Computed values

Pb₂CdPdLi₄ (R3m) by LAK => calculated band gap 0.00 eV
Sn₄AuFe₆ (R3̄m) by LDA => calculated band gap 0.00 eV
manganese germanium nitride (P3m1), (0001) biaxial strain, ε = +1% by PBEsol (remark: not the ground state) => calculated band gap 0.00 eV [experimental value: unstrained MnGeN2 (Pna21): band gap = 2.5 eV (powder, diffuse reflectance)]
hafnium oxide (P4₂/nmc) by HSE06 => calculated band gap 6.33 eV [experimental value: HfO2 (phase not stated): band gap = 6.07 eV]
Sr2ZrSnO6 (P4/mcc) by r2SCAN => calculated band gap 4.14 eV
Zr₄ZnMgO₁₀ (Amm2) by PBE => calculated band gap 4.27 eV
Mo₃TaS₈ (Imm2), (010) biaxial strain, ε = -1.5% by r2SCAN+D3(BJ) => calculated band gap 0.00 eV
SnSi₉ (I4̄), fixed GeSi₉ cell by HSE06@PBE => calculated band gap 1.06 eV
Ba₄ScSbTa₂O₁₂ (P4/mmm), -1% [110] uniaxial strain by PBEsol => calculated band gap 0.00 eV
SiGe (R3̄m) by WC => calculated band gap 0.41 eV [experimental value: Si0.5Ge0.5 (alloy, amorphous): optical gap = 1.43 eV (film, hydrogenated a-Si,Ge:H, about 50 at.% Ge, magnetron sputtered, Tauc plot)]
In₂GeSiO₇ (Cm), (100) biaxial strain, ε = +0.75% by PBE => calculated band gap 2.20 eV
CsCl-type RuSc, -1.2% [001] uniaxial strain by WC => calculated band gap 0.00 eV
TlAuTe₂ (I4̄m2) by r2SCAN => calculated band gap 0.00 eV
magnesium titanate (R3̄), fixed MnTiO₃ cell by LAK => calculated band gap 3.89 eV [experimental value: unstrained MgTiO3 (geikielite, R-3): band gap = 3.7 eV]
Cu₅AgPt₂ (Cmmm), (010) biaxial strain, ε = +1.5% by PBEsol => calculated band gap 0.00 eV
WNbSe₂Te₂ (P3m1), (0001) biaxial strain, ε = -3% by rev-vdW-DF2 => calculated band gap 0.00 eV